First-principles data

Within PBE+D3(BJ), monoclinic MoWS₂Te₂ (Pm) is found to have a lattice constant a of 6.247 Å, a lattice constant b of 3.188 Å, a lattice constant c of 12.98 Å and a β of the conventional cell of 100.1 °.
Within r²SCAN, monoclinic SnSi₃Ge₄ (Cm) is found to have a lattice constant a of 14.97 Å, a lattice constant b of 4.001 Å and a lattice constant c of 6.954 Å.
Within GGA-PBE, NiAs-type CuSn is found to have a lattice constant a of 4.198 Å, a lattice constant c of 5.067 Å, a density of 7.826 g/cm³, a mean distance to the nearest neighbour of 2.634 Å and a mean distance from Cu to its 8 nearest neighbours of 2.685 Å. When CuSn (P63/mmc) is measured, a = 4.198, c = 5.096 Å (NiAs type).
Within GGA-PBEsol, Be (P63/mmc) is found to have a lattice constant a of 2.259 Å and a lattice constant c of 3.548 Å. In the lab, it shows a = 2.286, c = 3.589 Å (hcp, single crystal, 300 K, single-crystal energy-dispersive XRD).
Within r²SCAN, rhombohedral Au₄Th₃ (R-3) is found to have a lattice constant a of 13.80 Å and a lattice constant c of 6.289 Å.
Within GGA-PBE, a slab cut parallel to the (001) plane of Al₄Ti (roughly 10 Å in thickness, corresponding to a {310} face of the cubic parent) is found to have a lattice constant a of 3.277 Å, a lattice constant b of 9.759 Å, a mean distance to the nearest neighbour of 2.720 Å and a height between the outermost atoms of 8.662 Å.
Within GGA-PBEsol, tetragonal ZnPbO₂ (P4/nmm) is found to have a lattice constant a of 3.974 Å and a lattice constant c of 8.885 Å.
Within GGA-PBE, rhombohedral Si₄Ge₃Sn (R3m) is found to have a lattice constant a of 4.042 Å and a lattice constant c of 39.63 Å.
F substituting for O (site 8 of 10) in Ta3NbO10 (Pm) (5% F) was studied in DFT-LDA, where its lattice constant a equals 3.830 Å, its lattice constant b equals 3.826 Å, its lattice constant c equals 13.00 Å, its mean distance from the doped site to its 2 nearest neighbours equals 2.049 Å and its change in volume per atom equals 0.729 %.
Within GGA-PBE, Hf incorporated on the Nb sublattice in hexagonal NbTaC₂ (P-6m2) (x_Hf = 11.1%) is found to have a lattice constant a of 3.062 Å, a lattice constant c of 5.756 Å, a mean distance from the doped site to its 6 nearest neighbours of 2.338 Å and a change in volume per atom of 0.770 %.
Within GGA-PBEsol, rutile titanium(IV) oxide is found to have a lattice constant a of 4.591 Å, a lattice constant c of 2.939 Å, a density of 4.281 g/cm³, a mean distance to the nearest neighbour of 1.942 Å and a shortest distance between two atoms of 1.942 Å. Experiment gives it a = 4.59, c = 2.96 Å (powder, X-ray diffraction) and a density of 4.24 g/cm³ (rutile, specific gravity).
Al4C3 (C2/m) (under +1.2% of biaxial strain in the (11-20) plane) was studied in GGA-PBE, where its lattice constant a equals 5.879 Å, its lattice constant b equals 3.343 Å and its lattice constant c equals 8.698 Å.
Ni2InSb (Pmn21) was studied in GGA-PBEsol, where its lattice constant a equals 3.837 Å, its lattice constant b equals 6.116 Å, its lattice constant c equals 5.469 Å, its density equals 9.160 g/cm³, its mean distance to the nearest neighbour equals 2.561 Å and its shortest distance between two atoms equals 2.514 Å.
Within r2SCAN+rVV10, Br incorporated on the I sublattice in yellow thallium monoiodide (substitution level 1/12) is found to have a lattice constant a of 4.576 Å, a lattice constant b of 12.81 Å, a lattice constant c of 5.152 Å, a mean distance from the doped site to its 7 nearest neighbours of 3.477 Å and a change in volume per atom of -1.138 %.
monoclinic ZnMg₅ (P2/m) was studied in GGA-PBEsol, where its lattice constant a equals 5.344 Å, its lattice constant b equals 3.146 Å and its lattice constant c equals 14.85 Å.
Within GGA-PBE, As incorporated on the S sublattice (site 1 of 3) in trigonal Zn₆S₃SeTe₂ (P3m1) (substitution level 1/9) is found to have a lattice constant a of 4.042 Å, a lattice constant c of 20.11 Å, a mean distance from the doped site to its 4 nearest neighbours of 2.414 Å and a change in volume per atom of 0.286 %.
CdHgSSe (R3m) was studied in GGA-PBE, where its lattice constant a equals 4.313 Å and its lattice constant c equals 21.15 Å.
Cl incorporated on the S sublattice (site 1 of 2) in 3R-niobium(IV) sulfide (x_Cl = 12.5%) was studied in PBE+D3(BJ), where its lattice constant a equals 3.294 Å, its lattice constant c equals 17.81 Å, its mean distance from the doped site to its 3 nearest neighbours equals 2.554 Å and its change in volume per atom equals 0.791 %.
Within r2SCAN+D3(BJ), Br substituting for Se (site 2 of 2) in WSSe (P-6m2) (1 in 16) is found to have a lattice constant a of 3.225 Å, a lattice constant c of 25.66 Å, a mean distance from the doped site to its 3 nearest neighbours of 2.633 Å and a change in volume per atom of 0.283 %.
Within r²SCAN, Au incorporated on the Ru sublattice in CsCl-type ruthenium monoaluminide (substitution level 1/16) is found to have a lattice constant a of 2.990 Å, a mean distance from the doped site to its 8 nearest neighbours of 2.675 Å and a change in volume per atom of 0.756 %.
Within r²SCAN, rhombohedral ZnCdTe₂ (R3m) is found to have a lattice constant a of 4.470 Å and a lattice constant c of 22.07 Å.
trigonal MoTiS₂Se₂ (P3m1) was studied in PBE+D3(BJ), where its lattice constant a equals 3.287 Å and its lattice constant c equals 24.35 Å.
monoclinic TiHf₂S₆ (C2/m) was studied in PBE+D3(BJ), where its lattice constant a equals 12.92 Å, its lattice constant b equals 3.531 Å, its lattice constant c equals 8.346 Å, its density equals 5.391 g/cm³, its mean distance to the nearest neighbour equals 2.472 Å and its β of the conventional cell equals 104.8 °.
monoclinic TaNO (C2/m) was studied in GGA-PBEsol, where its lattice constant a equals 13.06 Å, its lattice constant b equals 3.866 Å, its lattice constant c equals 6.699 Å, its density equals 8.697 g/cm³, its mean distance to the nearest neighbour equals 1.947 Å and its β of the conventional cell equals 107.6 °. Experiment gives it a = 12.931, b = 3.874, c = 6.698 Å (powder X-ray diffraction, on the paper's own axes).
Within GGA-PBE, monoclinic ZnMgO₂ (C2/m) is found to have a lattice constant a of 10.07 Å, a lattice constant b of 3.038 Å, a lattice constant c of 5.249 Å, a density of 5.108 g/cm³, a mean distance to the nearest neighbour of 2.134 Å and a β of the conventional cell of 100.0 °.
Within GGA-PBE, Ta (Im-3m) is found to have a lattice constant a of 3.319 Å, a density of 16.44 g/cm³, a mean distance to the nearest neighbour of 2.874 Å and a shortest distance between two atoms of 2.874 Å. Experimentally, it has a = 3.296 Å (bcc) and a density of 16.6 g/cm³ (cubic).
Within GGA-PBEsol, S incorporated on the N sublattice in orthorhombic indium mononitride (InN) (Cmc2₁) (-2.25% (11-20) epitaxial strain, dopant fraction 1/16) is found to have a lattice constant a of 3.684 Å, a lattice constant b of 5.992 Å, a lattice constant c of 5.588 Å, a mean distance from the doped site to its 4 nearest neighbours of 2.484 Å and a change in volume per atom of 2.302 %.
B1 potassium iodide was studied in GGA-PBEsol, where its lattice constant a equals 7.015 Å, its density equals 3.195 g/cm³, its mean distance to the nearest neighbour equals 3.507 Å and its mean distance from I to its 6 nearest neighbours equals 3.507 Å. In the lab, it shows a = 7.066 Å (fcc, 298 K) and a density of 3.07 g/cm³.
La incorporated on the Ba sublattice in monoclinic GaBaGeH (Cm) (11.1% La-doped, under +4.5% (11-20) epitaxial strain) was studied in GGA-PBE, where its lattice constant a equals 7.917 Å, its lattice constant b equals 4.294 Å, its lattice constant c equals 5.465 Å, its mean distance from the doped site to its 3 nearest neighbours equals 2.405 Å and its change in volume per atom equals -0.450 %.
Within GGA-PBEsol, Ga substituting for Ge in ScTaGe2Te2 (P4mm) (1 in 8) is found to have a lattice constant a of 3.794 Å, a lattice constant c of 8.398 Å, a mean distance from the doped site to its 8 nearest neighbours of 2.750 Å and a change in volume per atom of -0.348 %.
WMoGe2Si2 (C2/m) was studied in GGA-PBE, where its lattice constant a equals 8.722 Å, its lattice constant b equals 3.281 Å, its lattice constant c equals 6.570 Å, its density equals 9.179 g/cm³, its mean distance to the nearest neighbour equals 2.651 Å and its β of the conventional cell equals 112.2 °.
Sb incorporated on the Si sublattice (site 1 of 2) in monoclinic GeSi₃O₈ (C2) (substitution level 1/12) was studied in r²SCAN, where its lattice constant a equals 7.154 Å, its lattice constant b equals 6.943 Å, its lattice constant c equals 7.128 Å, its mean distance from the doped site to its 4 nearest neighbours equals 1.955 Å and its change in volume per atom equals 2.923 %.